First-principles data

Crystal & Symmetry & Case & Theory & Remark & Result & experiment \\
\hline
TiNi & P31m & external pressure of 4 GPa & PBEsol & - & lattice parameter a 7.116 angstrom; c lattice constant 5.233 angstrom; D$_{calc}$ 6.940 g/cm3; average nearest-neighbor distance 2.445 angstrom; d$_{min}$(Ni–first shell) 2.404 angstrom; maximum distance from Ni to its first-shell neighbors 2.829 angstrom & TiNi (high-temperature phase, Pm-3m) at ambient pressure: density = 6.45 g/cm³ (Nitinol, near-equiatomic) \\
Sn$_{4}$AuPt$_{2}$ & R$\bar{3}$m & (0001) in-plane biaxial strain of +3% & r2SCAN & - & lattice parameter a 4.533 angstrom; c lattice constant 27.17 angstrom; D$_{calc}$ 10.94 g/cm3; average nearest-neighbor distance 2.786 angstrom; d$_{min}$(Sn–first shell) 2.739 angstrom; maximum distance from Sn to its first-shell neighbors 3.003 angstrom & - \\
Ir$_{3}$Ba$_{2}$O$_{8}$ & C2/m & (001) in-plane biaxial strain of +2.4% & r2SCAN & - & lattice parameter a 12.22 angstrom; b-axis lattice constant 6.627 angstrom; c lattice constant 5.376 angstrom; D$_{calc}$ 8.041 g/cm3; average nearest-neighbor distance 2.100 angstrom; d$_{min}$(Ir–first shell) 1.997 angstrom & - \\
ordered HfS$_{0.4}$Se$_{1.2}$Te$_{0.4}$ & P3m1 & (0001) in-plane biaxial strain of +1.2% & r2SCAN+D3(BJ) & - & lattice parameter a 3.801 angstrom; c lattice constant 31.17 angstrom; D$_{calc}$ 7.177 g/cm3; average nearest-neighbor distance 2.666 angstrom; d$_{min}$(Te–first shell) 2.872 angstrom; maximum distance from Te to its first-shell neighbors 2.881 angstrom & - \\
Al$_{8}$Pt$_{4}$RhIr & P2/m & - & r2SCAN & - & lattice parameter a 7.277 angstrom; b-axis lattice constant 4.222 angstrom; c lattice constant 7.309 angstrom; D$_{calc}$ 10.13 g/cm3; average nearest-neighbor distance 2.535 angstrom; conventional unit cell angle β 109.5 deg & - \\
RuIrNi3Al5 & P4mm & - & r2SCAN & - & lattice parameter a 2.942 angstrom; c lattice constant 14.35 angstrom; D$_{calc}$ 8.078 g/cm3; average nearest-neighbor distance 2.515 angstrom; d$_{min}$(Ni–first shell) 2.493 angstrom; maximum distance from Ni to its first-shell neighbors 2.942 angstrom & - \\
Rh$_{4}$CoCr$_{2}$V & I4/mmm & external pressure of 6 GPa & PBEsol & doubtful & lattice parameter a 5.239 angstrom; c lattice constant 7.148 angstrom; D$_{calc}$ 10.59 g/cm3; average nearest-neighbor distance 2.574 angstrom; d$_{min}$(Rh–first shell) 2.574 angstrom; maximum distance from Rh to its first-shell neighbors 2.620 angstrom & - \\
GaAl5As6 & Pmm2 & +1.2% biaxial strain in the (001) plane & PBEsol & - & lattice parameter a 4.067 angstrom; b-axis lattice constant 12.20 angstrom; c lattice constant 5.599 angstrom; D$_{calc}$ 3.909 g/cm3; average nearest-neighbor distance 2.468 angstrom; d$_{min}$(Al–first shell) 2.467 angstrom & - \\
C₁₂H₁₆Cl₂AuN₄O₂ & P1̄, no. 2 & under biaxial strain of -0.8% in the (001) plane & r2SCAN+D3(BJ) & - & lattice parameter a 3.767 angstrom; b-axis lattice constant 7.854 angstrom; c lattice constant 12.51 angstrom; D$_{calc}$ 2.343 g/cm3; average nearest-neighbor distance 1.243 angstrom; d$_{min}$(Cl–first shell) 2.518 angstrom & - \\
Sn3InN2 & P63/mmc & at 16 GPa & r2SCAN & - & lattice parameter a 3.157 angstrom; c lattice constant 22.01 angstrom; D$_{calc}$ 8.723 g/cm3; average nearest-neighbor distance 2.456 angstrom; mean radius of the first coordination shell around the tin site 2.353 angstrom & - \\
chalcopyrite CdGeP2 & I-42d & +1.6% biaxial strain in the (110) plane & HSE06 & - & lattice parameter a 5.779 angstrom; c lattice constant 11.01 angstrom; D$_{calc}$ 4.463 g/cm3; average nearest-neighbor distance 2.402 angstrom; d$_{min}$(Ge–first shell) 2.344 angstrom; maximum distance from Ge to its first-shell neighbors 2.357 angstrom & unstrained CdGeP2 (I-42d): a = 5.741, c = 10.775 Å; unstrained CdGeP2 (chalcopyrite, I-42d): density = 4.48 g/cm³ \\
SnMnSr & P4/nmm & external pressure of 0.5 GPa & r2SCAN & - & lattice parameter a 4.663 angstrom; c lattice constant 7.661 angstrom; D$_{calc}$ 5.210 g/cm3; average nearest-neighbor distance 3.029 angstrom; d$_{min}$(Sn–first shell) 2.837 angstrom; maximum distance from Sn to its first-shell neighbors 2.837 angstrom & SnMnSr (P4/nmm) at ambient pressure: a = 4.659, c = 7.743 Å (diffraction) \\
PdSc$_{2}$Si$_{2}$ & C2/m & uniaxial strain ∥ [001]: -1.2% & r2SCAN & - & lattice parameter a 10.08 angstrom; b-axis lattice constant 4.076 angstrom; c lattice constant 9.425 angstrom; D$_{calc}$ 4.886 g/cm3; average nearest-neighbor distance 2.547 angstrom; d$_{min}$(Pd–first shell) 2.421 angstrom & - \\
NbLiF$_{6}$ & R$\bar{3}$ & - & PBEsol & - & lattice parameter a 5.506 angstrom; c lattice constant 13.57 angstrom; D$_{calc}$ 2.990 g/cm3; average nearest-neighbor distance 1.916 angstrom & a = 5.318, c = 13.586 Å (299 K, synchrotron powder XRD) \\
alpha-TeO2 & P41212 & -1% uniaxial strain along [001] & HSE06 & - & lattice parameter a 4.871 angstrom; c lattice constant 7.609 angstrom; D$_{calc}$ 5.871 g/cm3; average nearest-neighbor distance 1.871 angstrom; d$_{min}$(O–first shell) 1.871 angstrom; maximum distance from O to its first-shell neighbors 2.115 angstrom & unstrained TeO2 (paratellurite, P41212): a = 4.796, c = 7.626 Å (single crystal); unstrained TeO2 (tetragonal, P41212): density = 5.99 g/cm³ (298 K, X-ray density) \\
CaCrF5 & Immm & - & r2SCAN & - & lattice parameter a 3.829 angstrom; b-axis lattice constant 6.509 angstrom; c lattice constant 8.157 angstrom; D$_{calc}$ 3.055 g/cm3; average nearest-neighbor distance 1.943 angstrom & - \\
WCa$_{2}$SeO$_{8}$ & P2/c & uniaxial strain ∥ [100]: +0.75% & HSE06 & - & lattice parameter a 5.205 angstrom; b-axis lattice constant 11.51 angstrom; c lattice constant 5.184 angstrom; D$_{calc}$ 5.035 g/cm3; average nearest-neighbor distance 1.836 angstrom; d$_{min}$(O–first shell) 1.647 angstrom & - \\
C$_{30}$H$_{36}$Br$_{2}$N$_{2}$O$_{4}$ & P$\bar{1}$ & external pressure of 1 GPa & r2SCAN+D3(BJ) & doubtful: two programs disagree under rVV10 & lattice parameter a 4.281 angstrom; c lattice constant 18.11 angstrom; ΔV/V -6.864 % & C30H36Br2N2O4 (P-1): a = 4.681, b = 8.334, c = 18.206 Å (153 K, X-ray diffraction, on the paper's own axes) \\
CuGeF$_{6}$ & R$\bar{3}$ & - & r2SCAN & - & lattice parameter a 4.922 angstrom; c lattice constant 13.29 angstrom; D$_{calc}$ 4.471 g/cm3; average nearest-neighbor distance 1.834 angstrom & - \\
TiCdO$_{3}$ & I4/mcm & - & r2SCAN & - & lattice parameter a 5.386 angstrom; c lattice constant 7.679 angstrom; D$_{calc}$ 6.211 g/cm3; average nearest-neighbor distance 2.031 angstrom & TiCdO3 (orthorhombic, Pnma): density = 6.5 g/cm³ (298 K) \\
Pt$_{2}$TaS$_{3}$Se$_{3}$ & Cm & - & r2SCAN+rVV10 & - & lattice parameter a 13.03 angstrom; b-axis lattice constant 3.557 angstrom; c lattice constant 8.418 angstrom; D$_{calc}$ 8.007 g/cm3; average nearest-neighbor distance 2.428 angstrom; conventional unit cell angle β 105.9 deg & - \\
In3GaAlSb5 & Imm2 & - & r2SCAN & - & lattice parameter a 4.519 angstrom; b-axis lattice constant 4.520 angstrom; c lattice constant 32.04 angstrom; D$_{calc}$ 5.329 g/cm3; average nearest-neighbor distance 2.745 angstrom & - \\
PtCo$_{3}$Fe$_{3}$Mn & Pmm2 & - & r2SCAN & - & lattice parameter a 2.857 angstrom; b-axis lattice constant 4.169 angstrom; c lattice constant 8.258 angstrom; D$_{calc}$ 10.04 g/cm3; average nearest-neighbor distance 2.466 angstrom; d$_{min}$(Co–first shell) 2.357 angstrom & - \\
B8 BeSe & - & external pressure of 6 GPa & HSE06 & - & lattice parameter a 3.430 angstrom; c lattice constant 5.418 angstrom; D$_{calc}$ 5.292 g/cm3; average nearest-neighbor distance 2.399 angstrom; d$_{min}$(Se–first shell) 2.399 angstrom; maximum distance from Se to its first-shell neighbors 2.399 angstrom & BeSe (sphalerite, F-43m) at ambient pressure: density = 4.315 g/cm³ \\